First-principles data

HSE03 gives Sn4S6TeSe [R3m] a theoretical band gap of 0.69 eV.
DFT (PBE) predicts that antiperovskite Sr$_3$PbO [Pm$\bar{3}$m] has a volume per atom of 28.1 Å³ per atom. In the lab, it shows a volume of 27.32 Å³/atom (diffraction).
DFT (PBE) gives HfZrO4 [P21] an effective mass of electrons of 1.50 m_e.
r2SCAN meta-GGA predicts that ordered In$_{0.25}$Ga$_{0.25}$Al$_{0.5}$N [Pm] has a theoretical largest E$_g$ near the Fermi energy of 2.325 eV and a theoretical E$_{gap}$ (HOMO-LUMO) of 2.325 eV.
PBE+D3(BJ) predicts that a 2D slab of Pt$_3$Se$_4$S$_2$ [R3] (layer count 1) (remark: doubtful) has an electron affinity χ of 4.17 eV.
r2SCAN meta-GGA gives the point defect $\mathrm{v_{Mg}}^{×}$ in magnesium copper phosphide MgCuP [Pnma] (supercell size: 24 atoms, reference: pure elements) a defect formation enthalpy ΔH$_f$ of 1.72 eV.
DFT-LDA predicts that Sn substituting for Sc (site 1 of 2) in Sc3In2N5 [C2/m] (1 in 9) (remark: doubtful: it includes the strain energy of another functional's geometry) has a substitutional energy of 5.88 eV.
r2SCAN meta-GGA gives the point defect $\mathrm{Ge_{In}}^{×}$ in a sheet of GeIn$_2$Te$_4$ (28-atom supercell) a density of electronic states g(E) within roughly 0.4 eV on either side of the Fermi level of 0.289 states/eV per atom.
PET-OMAD-S (machine-learned potential) gives an ordered Sc$_{0.5}$In$_{0.5}$N(11$\bar{2}$0) slab [R$\bar{3}$m] (slab thickness = 6.5 Å) a surface energy γ of 2.05 J m-2.
DFT (PBEsol) predicts that ordered SnS$_{1.5}$Se$_{0.5}$ [Imm2] has a theoretical largest E$_g$ near the Fermi energy of 0.599 eV and a theoretical E$_{gap}$ (HOMO-LUMO) of 0.599 eV.
DFT (PBEsol) gives the point defect $\mathrm{In_{Si}}$ in GeSiCSn [R3m] (1 of 7 replaced) a density of electronic states g(E) within roughly 0.4 eV on either side of the Fermi level of 0.127 states/eV per atom.
DFT (PBEsol) gives tantalum monoboride (TaB) [Fm$\bar{3}$m] a density of electronic states g(E) within roughly 0.4 eV on either side of the Fermi level of 0.193 states/eV per atom.
r2SCAN meta-GGA gives ZrTiPt2Si4 [Pm] an E$_f$ of -0.54 eV atom⁻¹.
DFT (PBEsol) gives the point defect $\mathrm{Ge_{Si}}$ (next to 1 Mo, 5 Pt and 2 Si) in molybdenum platinum silicide MoPt$_2$Si$_3$ [Pmc2$_1$] (1 of 12 replaced) a substitutional energy of 0.59 eV.
DFT (PBE) predicts that the point defect $\mathrm{Bi_{Nb}}$ in a sheet of NbSSe (dopant: Bi, 25%) has a density of electronic states g(E) within roughly 0.4 eV on either side of the Fermi level of 0.406 states/eV per atom.
rev-vdW-DF2 gives a 2D slab of 2H-molybdenum(IV) telluride [P6$_3$/mmc] (thickness of 3 layers) an electron affinity χ of 4.02 eV. In the lab, MoTe2 (P63/mmc) shows an electron affinity of 4.14 eV (film, 5.6 nm, UPS valence edge combined with the Tauc gap).
HSE06+D3(BJ) predicts that B substituting for Ge (site 1 of 2) in SnZrGe2Si2N8 [Pm] (1 in 6) (remark: doubtful: the step to a band edge, which was taken from another method's bands, may not hold here) has a theoretical largest E$_g$ near the Fermi energy of 1.762 eV and a theoretical E$_{gap}$ (HOMO-LUMO) of 0.951 eV.
HSE06 hybrid DFT gives the magnesium tantalum vanadium oxide MgTaVO$_6$ [Amm2] a theoretical band gap of 3.50 eV.
PET-OMat-S (machine-learned potential) gives an ordered Zr$_{0.5}$Ti$_{0.5}$Si$_2$(001) slab [C2/m] (slab thickness = 21.7 Å) a surface energy γ of 1.54 J m-2.
DFT (PBEsol) gives cubic K$_2$Sn$_2$O$_3$ an a-axis length of 8.317 Å.
revPBE gives a neutral Pb vacancy in Pb2TiTaO6 [P4/mmm] (30-atom cell, from the pure elements) (remark: doubtful: it includes the strain energy of another functional's geometry) a defect formation enthalpy ΔH$_f$ of -1.51 eV.
PBEsol0 gives an ordered In$_{0.5}$Ga$_{0.25}$Al$_{0.25}$Sb(010) slab [Cm] (slab thickness = 9.1 Å) a theoretical band gap of 1.90 eV.
revTPSS gives a 2D slab of ordered Mg$_{0.75}$Cd$_{0.25}$I$_2$ (remark: doubtful: it includes the strain energy of another functional's geometry) an E$_f$ of -1.10 eV atom⁻¹.
BLYP gives the (11-20) surface of VN [P63mc] (4.5 Å film) an E$_{vac}$ − E$_F$ of 3.37 eV. When VN (Fm-3m) is measured, the work function is 3.56 eV.